FePd5 (Cmmm), (131) surface
functional: r²SCAN
surface energy σ: 1.58 J m⁻²

Th₂CuAl₂Si₃ (P3m1)
functional: r²SCAN
density: 6.72 g/cm^3
signed distance to the hull of all other phases (positive above): 55 meV/atom
cohesive energy (E_coh): 5.13 eV per atom
N(EF): 0.28 per eV per atom

Li2NdCuOSeS (Pmmn)
functional: HSE06
remark: 4f levels left out
calculated band gap Eg: 3.08 eV

Rb₂PdS (Cmcm)
functional: HSE06
calculated band gap Eg: 1.37 eV

Na₂Ca₃(O₂)₄ (C2/c)
functional: HSE06
calculated band gap Eg: 4.60 eV

Ni3CdB2 (P6222)
functional: r²SCAN
mean atomic volume: 10.2 Å³ per atom

Sr₂AlCrO₅ (Ima2)
functional: HSE06
calculated minimum direct band gap: 4.18 eV

PdSn2 (I41/acd)
functional: r²SCAN
calculated band gap Eg: 0.00 eV
lab value: band gap = 0 eV (a metal, no gap)

Mn₂Ti₃SnO₁₂ (P2₁)
functional: r2SCAN+U
density: 5.13 g/cm^3
signed distance to the hull of all other phases (positive above): 36 meV/atom

Cm2MoO6 (P2/c)
functional: r2SCAN+U
bulk elastic modulus: 138 GPa

SrAgAsS₃ (Pmn2₁)
functional: r²SCAN
magnetic moment per atom: 0.00 μB per atom

In2Ga3AlAs6 (Pc)
functional: r2SCAN+rVV10
density: 5.22 g/cm^3
signed distance to the hull of all other phases (positive above): 10 meV/atom
cohesive energy (E_coh): 3.47 eV per atom

LiCuAl₂S₄ (Pc)
functional: r²SCAN
elastic shear modulus: 30 GPa
elastic modulus (E): 78 GPa

Mg₃Ni₂Al (Fd-3m)
functional: r²SCAN
magnetic moment per atom: 0.00 μB per atom

BaZr₄NbRu₂Bi (P4/nmm)
functional: r²SCAN
formation energy from the elements: -0.48 eV per atom

Pb₄LuNb₃O₁₃ (P1)
functional: r²SCAN
mean atomic volume: 14.9 Å³ per atom

VOsB₄ (Pmma), Hᵢ center
functional: r²SCAN
interstitial hydrogen binding energy: -0.36 eV
ΔV_rel(H_i): 2.1 Å^3
change in total cell magnetisation on addition of one hydrogen atom: 0.00 μ_B

Cs₂CaAt₂I₂ (I4/mmm)
functional: r2SCAN+rVV10
mean atomic volume: 51.0 Å³ per atom

Fe6SnSb3 (P63/m)
functional: r²SCAN
density: 7.59 g/cm^3
signed distance to the hull of all other phases (positive above): 192 meV/atom
cohesive energy (E_coh): 3.70 eV per atom
N(EF): 0.55 per eV per atom

KSr₂ZrCu₃Zn (P3m1)
functional: r2SCAN+rVV10
bulk elastic modulus: 25 GPa

V₃(BO₃)₂ (Pnnm), ion: Li, by: interstitial, directions: 1
functional: HSE06 (on a learned potential's structures, which DFT didn't relax again where its forces were small, with any size correction from that potential's own relaxations, and in HSE06's lattice)
Em (Li_i, lowest-barrier path, HSE06): 1.29 eV

A15 Mo3Ge (Pm-3n), (110) surface, slab: large
functional: RPBE
energy of nitrogen adsorption with the revised Perdew–Burke–Ernzerhof (RPBE) functional: -0.87 eV
energy of oxygen adsorption with the revised Perdew–Burke–Ernzerhof (RPBE) functional: -0.72 eV
RPBE adsorption energy of N relative to that of O: -0.15 eV

LaAg₂Cd₈Tl (R-3m)
functional: r²SCAN
magnetic moment per atom: 0.00 μB per atom

Pd5Hg (C2/m)
functional: LDA
magnetic moment per atom: 0.00 μB per atom

lithium bismuthate (C2/m)
functional: HSE06
magnetic moment per atom: 0.00 μB per atom

ReCo₂Ni₂ (C2/m)
functional: r²SCAN
density: 12.39 g/cm^3
signed distance to the hull of all other phases (positive above): 121 meV/atom
cohesive energy (E_coh): 5.19 eV per atom
N(EF): 0.64 per eV per atom

Cs3BiO3 (P213), (111) surface
functional: r²SCAN
remark: may be polar
surface energy σ: 0.28 J m⁻²

Pr₂Te₃O₁₂ (P-3m1)
functional: r²SCAN
density: 5.00 g/cm^3
signed distance to the hull of all other phases (positive above): 3 meV/atom

GdCo2AsN (Cmcm)
functional: r²SCAN
formation energy from the elements: -0.76 eV per atom

K₂(SH)(SeH) (Pm)
functional: derived from HSE06, and from the study of self-trapping (r2SCAN+rVV10, with the carrier's self-interaction removed), with any spin-orbit correction
calculated conduction band minimum relative to the small hole polaron level, with any spin-orbit correction to Eg: 1.95 eV

Zn₄SeS₃ (P-43m), Cl_S center
functional: the study of a defect in HSE06 (with r2SCAN's lattice and size correction)
defect acceptor charge transition level (CTL) relative to EV from the HSE06 hybrid functional: 2.98 eV
HSE06 trap depth of the deepest defect level, relative to the nearest band edge: 0.07 eV
HSE06 donor transition level of the dopant below the conduction-band minimum: 0.07 eV

La6Pd16In7 (Fm-3m), (111) surface
functional: r²SCAN
surface energy σ: 1.07 J m⁻²